Simulation summary

r²SCAN+rVV10 gives HNbP4Si2 [P63/mmc, no. 194] a static dielectric constant κ of 11.2.

DFT (r2SCAN) predicts that BaCu2O2 [Fmmm, no. 69] has a cell volume per atom of 14.9 Å³ per atom. In the lab, BaCu2O2 (I41/amd) shows a volume of 16.48 Å³/atom (diffraction).

DFT (PBEsol) predicts that Be2Ir2Lu [I4/mmm, no. 139] has a ΔHf of -0.51 eV per atom.

DFT (PBE) predicts that YRuSiF [P4/nmm] has a ρ_calc of 6.06 g/cc, a formation energy ΔEcp relative to the most competing phases of 128 meV atom⁻¹, a cohesive energy of 5.99 eV per atom and a density of states at the Fermi level of 0.36 per eV per atom.

r²SCAN+rVV10, for the best-conducting or the mean polarisation predicts that MgPtSi [Pnma, no. 62] has a lowest plasmon energy ħω_p (highest-conductivity or averaged polarization) of 18.63 eV.

DFT (r2SCAN) predicts that C15 MgZn2 [Fd-3m, no. 227] has a minimum over directions of the r2SCAN phonon-limited resistivity ρ at 300 K of 6.44 μΩ-cm, a resistivity anisotropy ρ_max/ρ_min (r2SCAN) of 1, a phonon-limited electrical resistivity at 77 K from the Ziman formula of 1.03 μΩ-cm, a r2SCAN relative temperature coefficient of the electron-phonon resistivity, d(ln ρ)/dT, at 300 K of 0.36 % per K, a Drude mean free time of electrons at 300 K from the r2SCAN functional of 18.9 fs and a Drude plasma frequency calculated with r2SCAN of 6.34 eV.

r²SCAN+rVV10 predicts that Bi2NaTl [Fm-3m, no. 225] has a width of the energy window where the principal components of Re ε differ in sign of 0.00 eV, a C* (CIE L*C*h) of 24, a CIE 1976 lightness (L*) of 88, a CIELAB a* of -5, a color coordinate b* of 24 and a minimum plasma energy over polarizations of 6.03 eV.

G0W0 from r²SCAN predicts that vacancy-ordered double perovskite Cs2TeCl6 [Fm-3m] (start: r²SCAN) has a lowest direct QP gap from one-shot GW starting from r2SCAN of 4.66 eV and a lowest direct bandgap relative to the fundamental bandgap (one-shot GW from r2SCAN) of 0.24 eV.

DFT (r2SCAN) gives InSc [P4/mmm, no. 123] a ρ_calc of 5.96 g/cc, a formation energy ΔEcp relative to the most competing phases of -62 meV atom⁻¹, a cohesive energy of 3.77 eV per atom and a density of states at the Fermi level of 0.54 per eV per atom.

r²SCAN+rVV10, averaged at 300 K gives BrOTl3 [Pmma, no. 51] a mean hole effective mass mh* of 0.40 m₀.

r²SCAN+rVV10 predicts that Li4Si3Zn5 [P-6m2, no. 187] has a ΔHf of -0.13 eV per atom.

hybrid DFT (HSE06) predicts that Cs2O3Sn [Cmcm, no. 63] has a calculated minimum direct energy gap of 4.18 eV.